{"formula": "Zr3CoZn", "sg": "Cmmm", "xc": "r²SCAN", "computed energy band gap [eV]": 0.00}
{"formula": "defect chalcopyrite mercury gallium sulfide", "sg": "I-4", "xc": "HSE06", "computed energy band gap [eV]": 2.66, "experiment": "band gap = 2.84 eV"}
{"formula": "CaMoO3", "sg": "Cmcm", "xc": "r2SCAN+U", "computed energy band gap [eV]": 1.40}
{"formula": "Cs5Ag5ZnAs4", "sg": "P2/m", "xc": "r2SCAN+rVV10", "computed energy band gap [eV]": 1.77}
{"formula": "indium orthovanadate", "sg": "P-1", "xc": "HSE06", "computed energy band gap [eV]": 3.55}
{"formula": "LaRuF7", "sg": "P2_1", "xc": "r2SCAN+rVV10", "computed energy band gap [eV]": 0.72}
{"formula": "SrMnFe3O7", "sg": "C2", "xc": "HSE06", "computed energy band gap [eV]": 2.95}
{"formula": "CoAu2Mo2Te5", "sg": "P-1", "xc": "r2SCAN+rVV10", "computed energy band gap [eV]": 0.00}
{"formula": "CdTh5S4", "sg": "R-3m", "xc": "HSE06", "computed energy band gap [eV]": 0.00}
{"formula": "Ni2Rh2O5", "sg": "P-3", "xc": "r2SCAN+U", "computed energy band gap [eV]": 1.18}
{"formula": "Al2NbO5", "sg": "P2_1/c", "xc": "r²SCAN", "computed energy band gap [eV]": 0.39}
{"formula": "rhodium orthovanadate", "sg": "I4_1md", "xc": "r²SCAN", "computed energy band gap [eV]": 0.37}
{"formula": "BiScTe3", "sg": "P2/c", "xc": "r2SCAN+rVV10", "computed energy band gap [eV]": 1.14}
{"formula": "ZB gallium(III) arsenide", "xc": "HSE06", "computed energy band gap [eV]": 1.28, "experiment": "band gap = 1.42 eV (sphalerite, 298 K)"}
{"formula": "Ba2Ag2WTe5", "sg": "P1", "xc": "r²SCAN", "computed energy band gap [eV]": 0.00}
{"formula": "arsenopyrite-type rhodium diphosphide", "xc": "r2SCAN+rVV10", "computed energy band gap [eV]": 0.48, "experiment": "optical gap = 1.0 eV (300 K, direct, approximate)"}